Calculated properties

At the DFT (PBE) level, Li6SbBi in R-3m (+1% biaxial strain in the (0001) plane) shows a calculated minimum direct energy gap of 1.152 eV.
At the DFT (r2SCAN) level, BaH2 in Fm-3m shows a mean atomic volume of 21.1 Å³ per atom. In the lab, BaH2 (Pnma) shows a volume of 18.54 Å³/atom (diffraction).
According to DFT (PBEsol), Ga5Al3N8 in Cm (+2% uniaxial strain along [001]) has a CBM effective mass of 0.22 m_e.
At the PET-OMat-S (machine-learned potential) level, wurtzite GaP shows a Voigt–Reuss–Hill shear modulus of 47.32 GPa, a Hill-averaged Young's modulus of 117.8 GPa, an elastic stiffness coefficient c11 of 144.8 GPa, an elastic stiffness coefficient c12 of 52.26 GPa, an elastic stiffness coefficient c13 of 30.85 GPa and an elastic stiffness coefficient c33 of 174.4 GPa. Experimentally, GaP (F-43m) has a shear modulus of 56.5 GPa and a Young's modulus of 142 GPa.
At the DFT (r2SCAN) level, ZrTa7Si8 in Amm2 shows a N(E) within ~0.4 eV of EF of 0.350 states/eV per atom.
According to r2SCAN+rVV10, h-BN in P63/mmc, No. 194 has a lattice constant a of 2.501 Å, a c of 6.532 Å, a D_calc of 2.329 g/cm3, a mean NN distance of 1.444 Å and a shortest interatomic distance involving B of 1.444 Å. As measured, it has a = 2.51, c = 6.69 Å (hexagonal, graphite-like (B12)) and a density of 2.25 g/cm³ (hexagonal, theoretical).
At the optB88-vdW level, TaNb4N5 in C2/m, No. 12 (at 5 GPa) shows a N(E) within ~0.2 eV of EF of 0.402 states/eV per atom.
According to DFT (PBEsol), BeZnTe2 in P3m1, No. 156 has a CBM effective mass of 0.34 m_e.
At the DFT (PBEsol) level, SnPb3S4 in Cmmm, No. 65 (at 6 GPa) shows a mean atomic volume of 23.2 Å³ per atom.
At the DFT (PBEsol) level, PtNiGe in Pm (+2% uniaxial strain along [001]) shows a longest Pt–X distance (X = first-shell neighbor) of 3.092 Å and a mean lateral strain ε_lat of -0.863 %.
At the DFT (LDA) level, PbBr2 in P63mc, No. 186 (remark: without LO-TO splitting) shows an ω_max(Γ) of 154 1/cm.
At the DFT (LDA) level, Zn4GeSi3As8 in P-4, No. 81 shows a CBM effective mass of 0.16 m_e.
According to rigid-ion Morse (force field), SnGeO4 in P-421m, No. 113 has a mean atomic volume of 10.6 Å³ per atom.
According to GFN1-xTB (tight binding), In2PAs in Cm, No. 8 has a mean atomic volume of 27.3 Å³ per atom.
At the DFT (PBEsol) level, Ga3SbN4 in Cm, No. 8 (remark: doubtful: the gap is so narrow that the bands may be inverted) shows a hole eff. mass (directional harmonic avg.) of 0.867 m_e.
At the DFT (LDA) level, a 2D form of Ge2SeTe (+1.5% biaxial strain in its plane) shows an EA of 3.99 eV.